DFT results

formula & space group & case & experimental value & theory & V/N [Å^3/atom] \\
\hline
ZrPo & P6$_3$/mmc, no. 194 & +0.5% uniaxial strain along [1-100] & unstrained ZrPo (P63/mmc): volume 24.30 Å³/atom (diffraction) & r²SCAN+SOC & 26.2 \\
Ta2TiSi3C6 & P3m1 & - & - & HSE06 & 12.0 \\
B2AsBi & R3m & -2% uniaxial strain along [11-20] & - & PBEsol & 16.6 \\
chalcopyrite AlAgSe$_2$ & - & +0.5% uniaxial strain along [001] & unstrained AlAgSe2 (I-42d): volume 23.83 Å³/atom (diffraction) & PBEsol & 24.1 \\
Li$_{10}$SiP$_2$Se$_{12}$ & P4$_2$mc, no. 105 & +0.5% uniaxial strain along [100] & - & PBEsol & 21.7 \\
Hf$_2$Zr$_3$N$_4$ (hafnium zirconium nitride) & P$\bar{3}$m1, no. 164 & -1.5% biaxial strain in the (0001) plane & - & r²SCAN-L & 13.0 \\
B19 RhMo & - & +2% biaxial strain in the (100) plane & - & r2SCAN & 14.9 \\
Li-Nb-Fe-Sn compound LiNbFeSn & F$\bar{4}$3m, no. 216 & - & - & r2SCAN & 14.3 \\
ordered GeS$_{0.25}$Se$_{0.5}$Te$_{0.25}$ & I$\bar{4}$2m, no. 121 & - & - & r2SCAN & 27.8 \\
gamma-Cu3Sn & Fm-3m & - & Cu3Sn (Cmcm): volume 14.29 Å³/atom (293 K, diffraction) & AM05 & 13.9 \\
GeP$_2$ & Pa$\bar{3}$, no. 205 & - & - & SevenNet-0 (machine-learned potential) & 18.1 \\
scheelite-type VScO$_4$ & I4$_1$/a, no. 88 & -2.4% uniaxial strain along [110] & unstrained VScO4 (I41/amd): volume 11.72 Å³/atom (diffraction) & PET-OMat-S (machine-learned potential) & 10.8 \\
ordered Cs$_3$Ta$_{0.5}$Nb$_{0.5}$Te$_4$ & P$\bar{4}$3m, no. 215 & - & - & SCAN & 48.7 \\
CaAu$_4$P$_2$ (calcium gold phosphide) & Cmmm, no. 65 & - & - & PET-MAD-S 1.6 (machine-learned potential) & 18.5 \\
ordered Mg$_{0.5}$Zn$_{0.5}$S$_{0.25}$Te$_{0.75}$ & R3m, no. 160 & - & - & PBEsol & 28.0 \\
face-centered cubic Ti & - & - & Ti (P63/mmc): volume 17.66 Å³/atom (diffraction) & r2SCAN & 17.3 \\
ordered In$_{0.8}$Al$_{0.1}$Ga$_{0.1}$P$_{0.6}$Sb$_{0.4}$ & C2, no. 5 & - & - & r2SCAN & 28.1 \\
ordered Sn$_{0.5}$Ge$_{0.5}$ & C2/m, no. 12 & -2.4% biaxial strain in the (010) plane & - & PBEsol & 21.7 \\
C$_6$H$_8$N$_2$O$_2$ & P2$_1$/c, no. 14 & +1.2% biaxial strain in the (001) plane & unstrained C6H8N2O2 (P21/c): volume 8.64 Å³/atom (173 K, diffraction) & r²SCAN+D4 & 8.6 \\
Au$_2$PbSb (gold lead antimonide) & P4/mmm, no. 123 & - & - & PBEsol & 23.7 \\
Mn-Fe-Pt-Co compound MnFe$_5$PtCo & Amm2, no. 38 & - & - & PBEsol & 11.8 \\
GaCuSi$_2$O$_6$ & R3, no. 146 & at 10 GPa & - & PBEsol & 8.6 \\
HgCdTe2 & P63mc & - & - & PBEsol & 34.4 \\
C$_7$H$_{12}$Cl$_6$N$_6$O$_6$ & C2, no. 5 & at 2 GPa & C7H12Cl6N6O6 (C2) at ambient pressure: volume 12.30 Å³/atom (295 K, diffraction) & r²SCAN+D4 & 10.6 \\